| Compound | Space group | System | Method | Remark | Calculated Eg [eV] | experimental value |
|---|---|---|---|---|---|---|
| Ga5AlN6 | P31m, #157 | - | PBE0@PBE | - | 4.0 | - |
| (001)-oriented ordered Si0.5Ge0.5 surface | C2/m, #12 | 20.1 Å thick hydrogen-passivated film | PBEsol | - | 0.7 | Si0.5Ge0.5 (alloy, amorphous): optical gap = 1.43 eV (film, hydrogenated a-Si,Ge:H, about 50 at.% Ge, magnetron sputtered, Tauc plot) |
| (010)-oriented Mg2SnS3 surface | Immm, #71 | 11.0 Å thick layer | HSE06 | - | 2.3 | - |
| ordered InSb0.25As0.25P0.5 | P-42m, #111 | - | HSE06 | - | 0.4 | - |
| (110)-oriented B1 AgCl surface | - | 9.6 Å thick layer | PBE | - | 0.9 | bulk AgCl (Fm-3m): band gap = 3.0 eV |
| orthorhombic GeS | Pnma, #62 | ultrathin sheet, 1L | optB86b-vdW | - | 1.7 | GeS (Pnma): band gap = 1.6 eV (nanostructure, 60 layers, absorption edge) |
| (11-20)-oriented ordered Mg0.75Zn0.25O surface | R-3m, #166 | 7.6 Å thick layer | HSE06+D3(BJ)-ATM | - | 2.7 | - |
| SiO2 | - | (0001) film, about 9 Å thick, with Se for the outermost O | HSE06@PBE | - | 3.6 | - |
| CsTlSnF6 | P3m1, #156 | - | r2SCAN | - | 5.5 | - |
| HfO2 | - | (001) thin film, about 10 Å thick, with sulfur in place of the outermost oxygen | PBE | - | 2.7 | - |
| (11-20)-oriented NiFe surface | P-6m2, #187 | 7.4 Å thick layer | LDA | - | 0.0 | - |
| (100)-oriented VCrPt4 surface | C2/m, #12 | 12.6 Å thick layer | PBE | not the ground state | 0.0 | - |